Calculated properties

Calculations on CsLiZnS2 (I-4m2) with DFT (LDA) yield a calculated minimum direct energy gap of 2.327 eV.
In experiments on GaN (F-43m), the band gap is 3.23 eV (zincblende, 298 K). Calculations on zincblende GaN with HSEsol yield a calculated minimum direct energy gap of 3.154 eV.
Calculations on Hf₂ZrGa₃Al₆ (Fmmm) (P = 6 GPa) with DFT-r2SCAN yield an average volume per atom of 16.4 A^3/atom.
Calculations on AlPSe₃ (C2/m) with rVV10 yield a G_H of 10.11 GPa, a modulus of elasticity (Hill average) of 26.62 GPa and an isotropic Poisson ratio (VRH) of 0.316.
Calculations on Nb₂V₃Fe (R-3m) with DFT-HSE06 yield a G_H of 87.52 GPa, a modulus of elasticity (Hill average) of 232.7 GPa, a c11 of 333.6 GPa, a c12 of 154.8 GPa, a c13 of 179.1 GPa and a c33 of 356.1 GPa.
Measurements on AgInTe2 (I-42d) at ambient pressure find a volume of 33.02 Å³/atom (diffraction). With rMS-RPBEl, we obtain for AgInTe₂ (I-42d) (P = 2 GPa) an average volume per atom of 32.7 A^3/atom.
As measured, MoS2 (R3m) at ambient pressure has a volume of 17.68 Å³/atom (diffraction). Calculations on 3R-MoS2 (R3m) (at 4 GPa) with GFN1-xTB (tight binding) (remark: doubtful: it relaxed to a cell whose proportions differ from the given one's by over 8%) yield an average volume per atom of 16.7 A^3/atom.
Calculations on L21 HfCo₂Ga (uniaxially strained by -2% along [111]) with revTPSS yield a calculated VBM–CBM gap of 0.00 eV.
Calculations on NaYRuH₆ (F-43m) (biaxial ε_∥ = -1.6%, (111) plane) with PET-OMAD-S (machine-learned potential) yield an E(ε) − E(0) of 2.084 meV/atom and an average of the two in-plane principal stresses (tension taken as positive) of -2.308 GPa.
With DFT-r2SCAN, we obtain for LiCuInAlTe₄ (I-4) (+3% uniaxial deformation along [110], cell otherwise fixed) (remark: without LO-TO splitting) a top zone-centre optical mode of 330 cm^-1.
In experiments on Fe2NiGa (Fm-3m), the volume is 12.07 Å³/atom (diffraction). With DFT-r2SCAN, we obtain for Fe2NiGa (F-43m) an average volume per atom of 11.7 A^3/atom.
With DFT-r2SCAN, we obtain for SrPtGe3 (I4mm) (+3.6% uniaxial strain along [001], other dimensions held) (remark: without LO-TO splitting) a top zone-centre optical mode of 210 cm^-1.